DFT results

Compound	Space group	Case	Theory	Result	lab value
AgCu2SiS4	I-42m	-	r2SCAN+D3(BJ)	density of states N(E) averaged over approximately EF ± 0.2 eV 0.740 states/eV per atom	-
gold(II) fluoride (AuF2)	Cmce	-1% uniaxial strain along [001]	rVV10	density of states N(E) averaged over approximately EF ± 0.2 eV 0.533 states/eV per atom; E(ε) − E(0) 0.110 meV atom⁻¹; uniaxial tensile stress (negative in compression) -0.206 GPa	-
Sr2Au3Ge	R-3m	-	rev-vdW-DF2	density of states N(E) averaged over approximately EF ± 0.2 eV 0.402 states/eV per atom	-
V2Ir3	Immm	at 12 GPa	PBEsol	density of states N(E) averaged over approximately EF ± 0.2 eV 0.947 states/eV per atom	-
iridium (Ir)	-	+1.6% biaxial strain in the (111) plane, other dimensions held	LDA	density of states N(E) averaged over approximately EF ± 0.2 eV 0.992 states/eV per atom; mean Fermi speed 7.412 10⁵ m/s; free-carrier plasma energy averaged over all directions 10.33 eV; ab-plane unscreened plasma frequency 10.33 eV; bare c-axis plasma frequency ωp,c 10.34 eV; product of resistivity and electron mean free path, averaged over directions 3.769 10⁻¹⁶ Ω m²	Ir (Fm-3m): product of resistivity and mean free path = 3.8 10⁻¹⁶ Ω m² (film, 295 K, by Fuchs' model, Fuchs-Sondheimer fit of resistivity against thickness)
Cu2Pt	Fd-3m	-	AM05+SOC	density of states N(E) averaged over approximately EF ± 0.2 eV 0.363 states/eV per atom	-
NiGaO3	P63/mmc	-0.5% biaxial strain in the (11-20) plane	rev-vdW-DF2	density of states N(E) averaged over approximately EF ± 0.2 eV 0.257 states/eV per atom; spin polarization near EF 97.99 %; largest local magnetic moment (spin contribution) 0.748 μB	-
MgZr4Ag	P4/mmm	on the lattice of MgZr4Cu	r2SCAN+SOC	density of states N(E) averaged over approximately EF ± 0.2 eV 0.825 states/eV per atom	-
SrGaN	P4/nmm	-	r2SCAN	density of states N(E) averaged over approximately EF ± 0.2 eV 0.164 states/eV per atom; free-carrier plasma energy averaged over all directions 3.415 eV; ab-plane unscreened plasma frequency 3.933 eV; bare c-axis plasma frequency ωp,c 2.011 eV; product of resistivity and electron mean free path, averaged over directions 30.98 10⁻¹⁶ Ω m²; (ρλ)_ab 24.88 10⁻¹⁶ Ω m²	-
TaRhAgCu	F-43m	on the lattice of TaRhCoCu	OFR2	density of states N(E) averaged over approximately EF ± 0.2 eV 0.825 states/eV per atom; mean Fermi speed 2.865 10⁵ m/s	-
Zr2PdN	P63/mmc	-	HSE06	density of states N(E) averaged over approximately EF ± 0.2 eV 0.636 states/eV per atom	-
SrAuSb	P-6m2	-	HISS	density of states N(E) averaged over approximately EF ± 0.2 eV 0.119 states/eV per atom	-
Sn3Se4Te2	P-3m1	+0.8% uniaxial strain along [11-20]	r2SCAN-L	density of states N(E) averaged over approximately EF ± 0.2 eV 0.153 states/eV per atom	-
LaSc4	I4/mmm	+2.4% uniaxial strain along [001]	PBEsol	density of states N(E) averaged over approximately EF ± 0.2 eV 1.863 states/eV per atom	-
Ta3Ru4Cu	Pmmm	+1.5% uniaxial strain along [001]	HSE06	density of states N(E) averaged over approximately EF ± 0.2 eV 0.101 states/eV per atom; E(ε) − E(0) 3.083 meV atom⁻¹; uniaxial tensile stress (negative in compression) 4.406 GPa	-
GdAu2Si2	I4/mmm	-	r2SCAN	density of states N(E) averaged over approximately EF ± 0.2 eV 0.243 states/eV per atom; spin polarization near EF -4.99 %; largest local magnetic moment (spin contribution) 7.067 μB	-
MgMoAu2	P4/mmm	-	WC	density of states N(E) averaged over approximately EF ± 0.2 eV 0.504 states/eV per atom; mean Fermi speed 5.588 10⁵ m/s	-
Ta2Nb2GeSi	P4mm	-	HSE06	density of states N(E) averaged over approximately EF ± 0.2 eV 0.375 states/eV per atom	-
CaCdYZn	P4mm	-	SOGGA	density of states N(E) averaged over approximately EF ± 0.2 eV 0.759 states/eV per atom; mean Fermi speed 3.860 10⁵ m/s	-
B19 WIr	-	+0.75% biaxial strain in the (100) plane	r2SCAN	density of states N(E) averaged over approximately EF ± 0.2 eV 0.608 states/eV per atom; mean Fermi speed 5.857 10⁵ m/s; E(ε) − E(0) 3.619 meV atom⁻¹; mean in-plane normal stress in the tension-positive convention 5.063 GPa	-
Mg2YAs2	P-3m1	-	HSE06	density of states N(E) averaged over approximately EF ± 0.2 eV 0.265 states/eV per atom	-
V3Mo	Fm-3m	-	MS2	density of states N(E) averaged over approximately EF ± 0.2 eV 1.490 states/eV per atom; mean Fermi speed 4.011 10⁵ m/s	-
Zr2S	P63/mmc	+0.75% uniaxial strain along [0001]	WC	density of states N(E) averaged over approximately EF ± 0.2 eV 0.476 states/eV per atom	-
Ti3RePd2	P4/mmm	-	LDA	density of states N(E) averaged over approximately EF ± 0.2 eV 0.951 states/eV per atom	-
TaRu7	P-6m2	-	PBEsol	density of states N(E) averaged over approximately EF ± 0.2 eV 0.857 states/eV per atom; Hill shear modulus 138.1 GPa; Hill-averaged Young's modulus 361.8 GPa; elastic tensor component C11 547.2 GPa; elastic tensor component C12 215.3 GPa; elastic tensor component C13 176.3 GPa	-
rock-salt tantalum(IV) carbide	Fm-3m	-1.5% biaxial strain in the (110) plane	SCAN	density of states N(E) averaged over approximately EF ± 0.2 eV 0.294 states/eV per atom; mean Fermi speed 10.01 10⁵ m/s	-
Y3Ru2Au	P4/mmm	+3% uniaxial strain along [100], other dimensions held	PBEsol	density of states N(E) averaged over approximately EF ± 0.2 eV 0.541 states/eV per atom; E(ε) − E(0) 10.40 meV atom⁻¹; uniaxial tensile stress (negative in compression) 5.305 GPa	-
TiMoSe4	P-6m2	-	BEEF-vdW	density of states N(E) averaged over approximately EF ± 0.2 eV 0.243 states/eV per atom	-
Nb2Hf2GeSi	P4mm	-	r2SCAN+SOC	density of states N(E) averaged over approximately EF ± 0.2 eV 0.637 states/eV per atom	-
Ti3C2N	P-3m1	-	AM05	density of states N(E) averaged over approximately EF ± 0.2 eV 0.236 states/eV per atom	-
HfPt5Al4	P4/mmm	-	optB88-vdW	density of states N(E) averaged over approximately EF ± 0.2 eV 0.424 states/eV per atom	-
Ba3CaN2O	P4/mmm	-	r2SCAN	density of states N(E) averaged over approximately EF ± 0.2 eV 0.629 states/eV per atom	-